First-principles data

| crystal | symmetry | case | theory | remark | result | experiment |
|---|---|---|---|---|---|---|
| BPSG with an atomic ratio B:P:Si = 3:2:14 (modeled as Si28B6P4O75) | - | reaction P-O + NH3 → P-NH2 + H-O of one molecule with one P-O bond, at one 1.58 Å bond picked for a low transition state and for a low product, with the attacked P bonded to 4 O, and the leaving O to 1 P and 1 Si at an angle of 122° to the bond | rev-vdW-DF2 on r²SCAN+rVV10 geometries | barely checked against measurements; the glass is a bond-switching model; probably about 0.2 eV too low, to judge by coupled cluster on molecules | ΔE‡ (relative to the separated gas molecule and glass) 0.79 eV | - |
| reaction Mo(NH)* → Mo* + NH* on Mo/N-terminated β-Mo2N(001) | - | - | harmonic transition-state theory on rev-vdW-DF2 | this method missed its lab check on barriers; the saddle has no imaginary mode on a rigid slab; the barrier may be too low, as DFT didn't follow the whole path | 300 °C reverse rate constant per site at unit coverages, log10(k/s⁻¹) 5.0 | - |
| isolated Kr⁰–Ta⁰ atom pair | - | for the lowest-energy unrestricted determinant found | scalar-relativistic PBE0 | unlike r2SCAN's | twice the total spin projection (2S_z) at 2.2 Å 3; twice the total spin projection (2S_z) at 2.4 Å 3 | - |
| decomposition of chemisorbed or physisorbed SiH2CH2CHCH2 to surface-bound SiHCH2CHCH2 and H on Co/Si-terminated CoSi2(110) | - | - | optB88-vdW//rev-vdW-DF2 | the same calculation in rev-vdW-DF2 missed its lab check | reaction barrier measured from the adsorbed reactant 0.41 eV | - |
| gaseous Cu(NMe2)2 | - | name: bis(dimethylamido)copper | ωB97M-V//ωB97X-D3(BJ) | not checked against measurements; the double hybrid and the other functionals disagree; spin-contaminated | vertical ionization energy 6.53 eV | - |
| In-Ga-Zn oxide (amorphous, 3:2:1 metal atomic ratio) | - | In atom (bonded to 5 O; to 6 O without the defect; 3.00 Å from the defect) at interstitial H (charge -1; as a hydroxyl; nearest metals Ga at 2.4 Å, Zn at 2.6 Å, In at 2.7 Å, Ga at 2.8 Å and In at 2.9 Å) | r2SCAN meta-GGA | such values missed their lab check, which had only other elements; a learned potential made the glass; it may ionize in a larger cell; metals trap two of the electrons, and in HSE06 such forms are almost never as stable as charge +1 | C_Q (e²qQ/h) of ¹¹⁵In -174 MHz; EFG tensor asymmetry 0.28 | - |
| Ni3Te2 | P2_1/m | geometry optimized at the r²SCAN level, axis convention b < a < c | r²SCAN with spin–orbit coupling + Boltzmann transport with a constant mean free path | the same calculation in r2SCAN missed its lab check; a component's sign depends on the scattering that is assumed | orientation-averaged normal Hall coefficient at 295 K (low field, negative for n-type conduction) 1.12 ×10⁻¹⁰ m³/C | - |
| initially bare NiAl(110), after adsorbing 17.3 N per nm² | - | 0.92 nm² cell | r²SCAN+rVV10 | a rebuilt layer, which a real surface needn't reach; from a provisional projection | mean pre-modification ICOHP of the unbroken back bonds to Ni for a lifted surface Al atom that binds 2 added N -1.63 eV; mean post-modification ICOHP of the unbroken back bonds to nickel for a lifted surface aluminum atom bonded to 2 of the added nitrogen atoms -1.48 eV | - |
| β-Ga2O3 | C2/m | N on O's site, on the O site with 3 Ga neighbours at a mean 1.87 Å, net spin 1 μB at charge 0 and 0 μB at charge -1, in a metastable form at charge -1 | HSE06 + one-dimensional multiphonon theory | other routes probably dominate; such values missed their lab check badly, and real capture can be far faster | direct multiphonon electron capture cross-section at 300 K, charge state 0 6.7e-18 cm²; direct multiphonon electron capture cross-section at 150 K, charge state 0 1e-17 cm²; direct multiphonon electron capture cross-section at 450 K, charge state 0 5e-18 cm²; electron trapping coefficient at 300 K via direct multiphonon emission, trap charge state 0 prior to capture 1.5e-10 cm³/s; local Arrhenius activation energy of the electron-capture cross-section σn at about 300 K, trap charge 0 before capture -0.02 eV | - |
| the gas-phase reaction BiH2(NHtBu) → BiH2(NH2) + Me2C=CH2 | - | - | ωB97M(2)//PBE0-D3(BJ) | not checked against measurements | one-step activation enthalpy at 298 K 259.3 kJ/mol | - |
| ZrO2 in the polar orthorhombic Pca2_1 structure with Al replacing 3.12% and Sc replacing 3.12% of the cations, charge-balanced by vacancies on 1.56% of the O sites | - | fully relaxed, one Zr30AlScO63 special quasirandom structure (SQS), single-domain, x_1 along the long axis and x_3 along P, with P referenced to fluorite | r2SCAN meta-GGA | not checked against measurements | elastic stiffness C11 319 GPa; elastic stiffness C22 375 GPa; elastic stiffness C33 380 GPa; elastic stiffness C23 125 GPa; elastic stiffness C13 95 GPa; elastic stiffness C12 124 GPa | - |
| Li2AuIn | F-43m | - | DFT (PBEsol) | - | cell parameter a 6.436 Å | a = 6.466 Å (diffraction) |
| (3 NH2 + 1 NH3) per 4 top Al atoms on AlN(0001) | - | reaction Ru(C6H6)(chd) → Ru(C6H6)* + chd (Ru(C6H6)(chd) = (benzene)(1,3-cyclohexadiene)ruthenium), supercell area 1.00 nm², p_gas = 10 Pa | transition-state theory on optB88-vdW//r²SCAN+rVV10 | r2SCAN+rVV10 missed its lab check on sticking probabilities; a lower path may exist; a spin crossing wasn't calculated; the path was followed in a higher electronic state; the polar slab has an unscreened field | log10 of the net rate per site in s⁻¹ at 150 °C, ignoring competing reactions -21.8; log10 of the net rate per site in s⁻¹ at 250 °C, ignoring competing reactions -17.4; log10 of the net rate per site in s⁻¹ at 350 °C, ignoring competing reactions -14.4; log10 of the net rate per site in s⁻¹ at 450 °C, ignoring competing reactions -12.2 | - |
| the reaction Mo(CH3)F5* → MoF5* + CH3* on Mo(321) | - | - | harmonic transition-state theory on optB88-vdW//rev-vdW-DF2 | the same calculation in rev-vdW-DF2 missed its lab check on barriers; further bonds break past the saddle | log10 k_fwd (s⁻¹) at 200 °C 12.4; log10 k_fwd (s⁻¹) at 300 °C 12.4; log10 k_fwd (s⁻¹) at 400 °C 12.4; 300 °C reverse rate constant per site at unit coverages, log10(k/s⁻¹) -2.8 | - |
| Ca+Si co-substituted GaN in the zinc blende structure (cation site fractions: Ca 12.5%, Si 12.5%) | - | fully relaxed, single Ga36Ca6Si6N48 SQS | r2SCAN meta-GGA | not checked against measurements | relative energy with respect to the wurtzite phase -3.3 meV per formula unit | - |
| cation-deficient wurtzite Al0.75Sc0.25N with 4.17% of cation sites vacant to compensate Ge on 12.5% of cation sites | - | fully relaxed, single Al28Sc12Ge6N48 SQS | r²SCAN+rVV10 | this method missed its lab check | ε∞ (E ⊥ c) 4.95; extraordinary component of the high-frequency dielectric tensor, E ∥ c 5.15 | - |